Simulation summary

crystal & space group & case & theory & remark & result & experimental value \\
\hline
In3Se2S2 & C2/m & (010) surface, 5.8 Å film & TASK & - & work function Φ 5.56 eV & - \\
spinel nickel orthogermanate & - & selenium substituting for germanium (SeGe), 1 out of 8 & r2SCAN0 & - & calculated width of the largest electronic gap close to EF 3.912 eV; calculated E_gap (HOMO-LUMO) 3.912 eV; M_tot per cell 32 μB; largest on-site spin moment 1.775 μB & - \\
dicerium trisulfide (Ce2S3) & Pnma, No. 62 & (010) surface, t_film = 7.9 Å & DFT-PBEsol & - & work function Φ 3.59 eV & Ce2S3 (phase not stated): work function = 3.7 eV (1500 K, thermionic emission) \\
YGeS(100) surface & I4/mmm, No. 139 & t_film = 5.6 Å & HISS & doubtful & N(E) within ~0.2 eV of EF 0.288 states/eV per atom & - \\
NdP5 & P21/m & (001) surface, 5.2 Å film & DFT-r2SCAN & - & largest on-site spin moment 2.837 μB & - \\
CsCdN3O6 & R3, No. 146 & - & DFT-HSE06 & - & a 7.818 angstrom; c lattice constant 9.495 angstrom & a = 7.72 Å (powder X-ray diffraction) \\
HfTi2CrC4 & C2/m & (010) surface, 7.7 Å film & DFT-HSE06 & - & N(E) within ~0.2 eV of EF 0.125 states/eV per atom; electron spin polarization in an energy window around EF -12.62 %; largest on-site spin moment 2.380 μB & - \\
Pd6CuAl2(100) surface & Fmmm, No. 69 & t_film = 8.0 Å & DFT-HSE06 & - & work function Φ 4.63 eV & - \\
ScGa2AlO6(001) surface & C2/c, No. 15 & t_film = 7.7 Å & DFT-PBEsol & - & γ_surf 1.45 J m⁻² & - \\
bismuth selenide bromide (BiSeBr) & - & 2D slab & sX-LDA & doubtful & E_vac − E_CBM 4.87 eV & - \\
InAu2Sb & Pmmn, No. 59 & - & DFT-PBEsol & without LO-TO splitting & highest-frequency Γ mode without LO–TO splitting 176 1/cm & - \\
FeCu4Pd4 & I4/mmm, No. 139 & - & EAM (force field) & - & bulk modulus K 148 GPa & - \\
y-YDS & - & cadmium substituting for yttrium (CdY), 1 out of 8 & DFT-r2SCAN & - & M_tot per cell 1 μB; largest on-site spin moment 0.229 μB & - \\
Cu2CdSiS3Se(010) surface & Cm, No. 8 & t_film = 7.7 Å & DFT-PBEsol & - & IP 5.71 eV & - \\
Hf2ZrNi4Sb4 & I-42m, No. 121 & rhodium substituting for nickel (RhNi), 1 out of 16 & DFT-HSE06 & - & calculated width of the largest electronic gap close to EF 0.722 eV; calculated E_gap (HOMO-LUMO) 0.000 eV & - \\
TaTe2H & R3m, No. 160 & bismuth substituting for tellurium (BiTe) (site 2 of 2), 1 out of 32 & PET-OMat-S+D3(BJ) (machine-learned potential) & - & ΔE_sub 1.25 eV & - \\